First-principles data

Formula	Space group	Theory	Remark	Result	experiment
Y₂Mn₆O₉	P3̄1m	a learned potential, which relaxed it where DFT didn't	-	volume, as a learned potential alone relaxes it 12.16 Å³ per atom; formation energy, as a learned potential alone relaxes it -2.530 eV per atom; energy above rivals, as a learned potential alone relaxes it 82 meV per atom	-
BC₂N	Amm2	DFT (PBE)	-	net magnetic moment 0.0 μB per atom	-
BaYFeO₄	Pnma	r2SCAN+U	the magnetic order is undecided	largest atomic moment 3.89 μB; magnetisation 0.00 T; lead of parallel spins over the best other order -159 meV per magnetic atom	-
RbLi₄Br₅	Cc	r2SCAN+rVV10	-	density 3.06 g/cm³; energy above competing phases 55 meV/atom; cohesive energy 3.21 eV/atom	-
PrNdN2	R-3m	r2SCAN+rVV10	-	density 7.50 g/cm³; energy above competing phases 3 meV/atom	-
RbTe₂O₆	Fd3̄m	r2SCAN+rVV10	-	formation energy -1.3 eV per atom	-
La₄C	P3m1	r2SCAN meta-GGA	-	volume 32 Å³ per atom	-
LiLu₂NbO₆	Pnnm	HSE06 hybrid DFT	-	formation energy -3.2 eV per atom	-
Tl₂NiMnCl₆	P4/mmm	r2SCAN+U+rVV10 fit to orders	-	magnon bandwidth by the fit to orders 115 meV; Curie-Weiss temperature by the fit to orders -284 K; magnon speed by the fit to orders 14.2 km/s	-
lanthanum yttrium oxide	Cm	r2SCAN meta-GGA	-	density 5.96 g/cm³; energy above competing phases 30 meV/atom; cohesive energy 7.06 eV/atom	-
CuZnSiB₃S₈	P4̄	r2SCAN meta-GGA	-	volume 16 Å³ per atom	-
Ta₂VCo₂Si₃	Cmc2₁	DFT (PBE)	-	net magnetic moment 0.0 μB per atom	-
Zr3Co3Ga2Si	Amm2	DFT (PBE)	-	formation energy -0.6 eV per atom	-
Zn2AlSi2N5	C2221	DFT (PBE)	-	formation energy -0.9 eV per atom	-
CaGaO(BO₃)	Ccc2	r2SCAN meta-GGA	-	volume 13 Å³ per atom	volume = 13.38 Å³/atom (diffraction)
Ba₂Yb₂Bi₂O	I4/mmm	r2SCAN+rVV10	-	shear modulus 28 GPa; Young's modulus 70 GPa	-
LiCaAs	P6̄2m	r2SCAN+rVV10	-	volume 21 Å³ per atom	-
iron trialuminide	P4₂/mnm	DFT (PBE)	-	density 3.63 g/cm³; cohesive energy 4.13 eV/atom	FeAl3 (C2/m): density = 3.896 g/cm³
LaSeI	R3̄m	HSEsol	-	net magnetic moment 0.0 μB per atom	-
Ba₂AuGe₃	Fmmm	r2SCAN meta-GGA	-	volume 28 Å³ per atom	-
CaMnO₄	I4₁/a	r2SCAN meta-GGA	-	net magnetic moment 0.2 μB per atom	-
ScTeCl	Pmmn	HSE06 hybrid DFT	-	theoretical band gap 1.1 eV	-
BaCdSiS₄	I222	HSEsol	-	net magnetic moment 0.0 μB per atom	-
MnGaN₂	Pna2₁	r2SCAN meta-GGA	-	formation energy -0.4 eV per atom	-